Compound; Space group; System; Method; Remark; Result; observed
Bi2TeSe; P3m1; -; GFN1-xTB (tight binding); -; bulk modulus 63 GPa; -
O5SnW; Cm; -; PET-OMat-S (machine-learned potential); -; mean atomic volume 13.3 Å3/atom; -
VGe2Sb; R3m; -0.8% biaxial strain in the (0001) plane; DFT (PBEsol); -; mean atomic volume 19.0 Å3/atom; -
CoO7Sr3Ta; Aea2; -; DFT (r2SCAN); -; maximum local spin moment 2.880 Bohr magnetons; -
NiMn; R-3m; +3% biaxial strain in the (0001) plane, other dimensions held; MACE-MPA-0 (machine-learned potential); -; "total energy per atom referenced to zero strain 10.75 meV/atom; mean in-plane stress σ∥ (positive = tensile) 4.483 GPa"; -
Ta4WHf2C7; Cm; -; PET-MAD-S 1.6 (machine-learned potential); -; formation energy from the elements -0.74 eV/atom; -
zirconium disulfide; -; free-standing 2D crystal, uniaxial Δa/a0 = +1.5% at fixed transverse dimensions, with a the shortest lattice vector; DFT-LDA; -; frequency of the lowest Γ-point optical mode (negative values denote imaginary frequencies) 158.6 cm⁻¹; -
CoCuNi2; P-6m2; using the RuNi2Cu cell parameters; DFT (PBE); doubtful; total magnetic moment per atom 0.70 μ_B/atom; -
LaAlTa2S8; C2; -; mBJ; doubtful; directionally averaged hole effective mass (harmonic mean) 0.702 m_0; -
O6Pb3Se; P21/m; -; DFT-LDA; doubtful: it includes the strain energy of another functional's geometry; formation energy from the elements -1.24 eV/atom; -
europium sulfide; Fm-3m; -; DFT-LDA; -; total magnetic moment per atom 3.44 μ_B/atom; saturation moment per atom 3.5 μB (NaCl type, low temperature)
Ag6AuPd; P4/mmm; -1% uniaxial strain parallel to [001]; SevenNet-0 (machine-learned potential); -; mean atomic volume 17.7 Å3/atom; -
Ta2MoZn; Fm-3m; -; PET-OMAD-S (machine-learned potential); -; "elastic stiffness coefficient c11 195.5 GPa; elastic stiffness coefficient c12 196.2 GPa; elastic stiffness coefficient c44 76.58 GPa"; -
HfS2Se2Sn; P3m1; -; DFT (r2SCAN); doubtful: it includes the strain energy of another functional's geometry; formation energy from the elements -1.05 eV/atom; -
beta′-AgCd; -; -; MACE-MPA-0 (machine-learned potential); without LO-TO splitting; highest phonon wavenumber at q = 0 (without LO–TO splitting) 121 cm⁻¹; -
GeTa; F-43m; -; PET-OMat-S (machine-learned potential); doubtful: the cell is unstable against strain in DFT; "elastic stiffness coefficient c11 89.62 GPa; elastic stiffness coefficient c12 88.96 GPa; elastic stiffness coefficient c44 -15.79 GPa"; -
PtSe2; -; sheet, on the lattice of PtS2; DFT (PBE); -; frequency of the lowest Γ-point optical mode (negative values denote imaginary frequencies) 172.9 cm⁻¹; -
La3O6Y; Cm; (001) in-plane biaxial strain of +2%; DFT (PBEsol); -; conduction-band effective mass 1.26 m_0; -
As3O8Y; Cm; -; DFT (PBEsol); -; calculated bandgap energy 1.26 eV; -
GeO6Si2; C222; (001) biaxial strain, ε∥ = +1.6%, ε⊥ = 0; DFT (r2SCAN); -; "total energy per atom referenced to zero strain 6.058 meV/atom; mean in-plane stress σ∥ (positive = tensile) 4.109 GPa"; -
Cd4HgS5; R3m; -; DFT (PBEsol); -; directionally averaged hole effective mass (harmonic mean) 0.203 m_0; -
PZT 50/50; Amm2; +2% uniaxial strain parallel to [100]; vdW-DF-C09; -; conduction-band effective mass 0.31 m_0; -
MoTe4W; P-6m2; P = 3 GPa; DFT-LDA; -; conduction-band effective mass 0.39 m_0; -
KCoF3; P4/mmm; -3% uniaxial strain along [100]; SevenNet-l3i5 (machine-learned potential); -; mean atomic volume 13.5 Å3/atom; unstrained KCoF3 (Pm-3m): volume 13.49 Å³/atom (diffraction)
germanium selenide; -; free-standing 2D crystal, biaxial in-plane strain ε = +1.5%; PET-OMat-S (machine-learned potential); doubtful: it relaxed to a cell whose proportions differ from the given one's by over 8%; frequency of the lowest Γ-point optical mode (negative values denote imaginary frequencies) 22.47 cm⁻¹; -
CLi; Immm; (001) biaxial strain, ε∥ = +4.5%, ε⊥ = 0; PBE+D3(BJ); without LO-TO splitting; highest phonon wavenumber at q = 0 (without LO–TO splitting) 1837 cm⁻¹; unstrained CLi (Immm): highest zone-centre phonon 1872 cm⁻¹ (powder, Raman at room temperature)
InCuGa2O4; P-6m2; -; DFT-LDA; without LO-TO splitting; highest phonon wavenumber at q = 0 (without LO–TO splitting) 741 cm⁻¹; -
CeLaCo2Si2; P4mm; +0.5% biaxial strain in the (001) plane; DFT (PBEsol); doubtful; "electronic density of states near the Fermi level (within about 0.2 eV) 1.274 states/eV per atom; spin polarization around the Fermi energy 72.14 %"; -
HfN4TiZr2; Pmm2; -; LDA (VWN); -; electronic density of states near the Fermi level (within about 0.2 eV) 0.286 states/eV per atom; -
Ge2SSe; -; sheet, +0.5% uniaxial strain in its plane, at right angles to a shortest lattice vector; CHGNet 0.3.0 (machine-learned potential); doubtful: it relaxed to a cell whose proportions differ from the given one's by over 8%; frequency of the lowest Γ-point optical mode (negative values denote imaginary frequencies) 63.21 cm⁻¹; -
In2Ga5As7; R3m; -1% biaxial strain in the (0001) plane; GFN1-xTB (tight binding); -; mean atomic volume 24.1 Å3/atom; -
Al2Ge3Li2O12Si; P1; +0.8% uniaxial strain parallel to [100]; DFT (PBE); -; "cell length a 5.480 angstrom; b-axis length 6.510 angstrom; cell parameter along the c axis 6.566 angstrom; D_calc 3.881 g/cc; average nearest-neighbor distance 1.765 angstrom; shortest center-to-vertex distance in the Ge coordination polyhedron 1.714 angstrom"; -